* ordered Hf$_{0.5}$Zr$_{0.5}$O$_2$ [P$\bar{4}$m2, tetragonal], P = 12 GPa: PET-OMat-S (machine-learned potential) average volume per atom 10.7 A^3/atom
* hcp zinc metal: PBE+D3(BJ) average volume per atom 14.2 A^3/atom [experiment: volume = 15.21 Å³/atom (diffraction)]